{"formula": "NiIr₃", "sg": "#194", "xc": "DFT-r2SCAN", "crystallographic density Dx [g/cc]": 19.48, "decomposition energy ΔEd (compound minus competing phases) [meV atom⁻¹]": 98, "E_coh [eV per atom]": 6.42, "N(EF) [per eV per atom]": 0.79}
{"formula": "Be₂GaGeSiN₅", "sg": "#5", "xc": "DFT-r2SCAN", "average volume per atom [Å^3/atom]": 9.3}
{"formula": "ScIrMo₂O₈(201̄) slab", "sg": "#12", "case": "on: cation", "xc": "r²SCAN+U", "adsorption energy E_ads of CO on a surface metal or metalloid cation [eV]": -2.67, "adsorption energy E_ads of H₂O on a surface metal or metalloid cation [eV]": -1.39, "adsorption energy difference (CO minus H₂O) at a metal or metalloid cation site [eV]": -1.27}
{"formula": "ordered Mg₀.₅Cd₀.₅Te", "sg": "#115", "xc": "DFT-r2SCAN", "modulus of rigidity (G) [GPa]": 14, "Young's modulus [GPa]": 37}
{"formula": "La₄Pd₂ThTe₈", "sg": "#82", "xc": "r²SCAN+rVV10", "ΔHf [eV per atom]": -1.55}
{"formula": "Sr₂Si₃O₈", "sg": "#4", "xc": "G0W0 from r²SCAN", "theoretical direct–fundamental quasiparticle gap difference (G₀W₀, electron–hole interaction neglected) [eV]": 0.15}
{"formula": "Ta₁₃C₁₂Sb₂", "sg": "#164", "xc": "DFT-r2SCAN", "theoretical band-gap energy [eV]": 0.00}
{"formula": "ScCo16Si15", "sg": "R3", "xc": "DFT-r2SCAN", "total magnetic moment per atom [μ_B/atom]": 0.03}
{"formula": "Ni₂AsTe₂(0001) slab", "sg": "#194", "case": "slab: large", "xc": "DFT-r2SCAN", "O adsorption energy (r2SCAN) [eV]": 2.24, "r²SCAN adsorption energy of OH [eV]": 1.31, "r2SCAN adsorption energy of O relative to that of OH [eV]": 0.93}
{"formula": "LiCa₄GaAs₂Te₃", "sg": "#14", "xc": "r²SCAN+rVV10", "ΔHf [eV per atom]": -1.47}
{"formula": "RbAg₂Se₂", "sg": "#164", "xc": "DFT-r2SCAN", "ΔHf [eV per atom]": -0.49}
{"formula": "Tl₂VO₄(AsO₄)", "sg": "#119", "xc": "r²SCAN+rVV10", "crystallographic density Dx [g/cc]": 7.13, "decomposition energy ΔEd (compound minus competing phases) [meV atom⁻¹]": 66, "E_coh [eV per atom]": 4.42}
{"formula": "MgTa2O6", "sg": "P-31m", "xc": "DFT-r2SCAN", "average volume per atom [Å^3/atom]": 11.7, "lab value": "MgTa2O6 (P42/mnm): volume 11.38 Å³/atom (diffraction)"}
{"formula": "type-II clathrate Si", "xc": "DFT-r2SCAN", "theoretical band-gap energy [eV]": 1.50, "lab value": "Si (adamantine, Fd-3m): band gap 1.12 eV (300 K)"}
{"formula": "ordered GeAs₀.₅P₀.₅", "sg": "#186", "xc": "DFT-HSE06", "theoretical minimum direct band gap [eV]": 1.79, "bandgap calculated with spin–orbit coupling (SOC) [eV]": 1.09, "crystallographic density Dx [g/cc]": 4.11, "decomposition energy ΔEd (compound minus competing phases) [meV atom⁻¹]": 26}
{"formula": "Re₄C₂N", "sg": "#194", "case": "rich: C", "xc": "DFT-r2SCAN", "surface energy of the easiest face's energetically favored termination at the upper limit of the C chemical potential [J/m²]": 0.00, "Φ (lowest-energy face, lowest-energy termination, C-rich limit) [eV]": 7.36}
{"formula": "Sr3MoO6", "sg": "R-3", "xc": "DFT-r2SCAN", "electronic dielectric permittivity εel (r2SCAN meta-GGA)": 3.85}
{"formula": "Pd₃AuS₄", "sg": "#84", "xc": "DFT-r2SCAN", "ΔHf [eV per atom]": -0.35}
{"formula": "SrY₁₁Zn₂S₁₀", "sg": "#129", "xc": "DFT-r2SCAN", "modulus of rigidity (G) [GPa]": 52, "Young's modulus [GPa]": 129}
{"formula": "CaIrAs", "sg": "#62", "xc": "DFT-r2SCAN", "ΔHf [eV per atom]": -0.82}
{"formula": "CaHf₂N₃", "sg": "#71", "xc": "DFT-r2SCAN", "crystallographic density Dx [g/cc]": 8.65, "decomposition energy ΔEd (compound minus competing phases) [meV atom⁻¹]": 197, "E_coh [eV per atom]": 6.53, "N(EF) [per eV per atom]": 0.32}
{"formula": "TbNiSn", "sg": "#62", "xc": "DFT-r2SCAN", "remark": "4f moments left out", "total magnetic moment per atom [μ_B/atom]": 0.00}
{"formula": "NaSrPdAlS₄", "sg": "#82", "xc": "DFT-HSE06", "ΔHf [eV per atom]": -1.33}
{"formula": "GeSi₂", "sg": "#187", "xc": "DFT-r2SCAN", "bulk modulus B [GPa]": 88}